Computed values

compound & space group & method & V/N [Å3/atom] & measured \\
\hline
ScInGaAl2N5 & C2221 & r2SCAN & 12.3 & - \\
Al$_{2}$In$_{3}$P$_{4}$Sb & R3m, no. 160 & PET-OMAD-S (machine-learned potential) & 25.0 & - \\
NiMn & Pmma, no. 51 & MEAM (force field) & 11.7 & NiMn (P4/mmm): volume 11.89 Å³/atom (diffraction) \\
Ni$_{6}$Au$_{5}$PdCo$_{2}$ & C2, no. 5 & PET-OMat-S (machine-learned potential) & 13.8 & - \\
UNa$_{2}$O$_{3}$ & C2/m, no. 12 & r2SCAN & 14.2 & - \\
NiAl2Ru2 & P4/m & r2SCAN & 12.8 & - \\
NiB$_{4}$ & R$\bar{3}$m, no. 166 & PET-OMat-S (machine-learned potential) & 7.3 & - \\
ZrNa$_{2}$TeO$_{6}$ & R$\bar{3}$, no. 148 & SevenNet-l3i5+D3(BJ) (machine-learned potential) & 12.2 & - \\
ScInO3 & R-3 & r2SCAN & 13.2 & - \\
Sn$_{6}$AuNi$_{3}$ & R$\bar{3}$m, no. 166 & PBEsol & 19.6 & - \\
TlLiSe$_{2}$ & I$\bar{4}$2d, no. 122 & PBEsol & 26.7 & - \\
PdTi$_{2}$Hf$_{4}$Sb & Pm, no. 6 & LDA & 18.2 & - \\